Computed values

According to PET-OMat-S (machine-learned potential), Hf2TiGeSi4 (space group Pm) (+1.2% uniaxial strain along [010]) has a volume of 16.9 Å³/atom.
At the r²SCAN level, platinum shows a volume of 15.3 Å³/atom. Experiment gives it a volume of 15.08 Å³/atom (diffraction).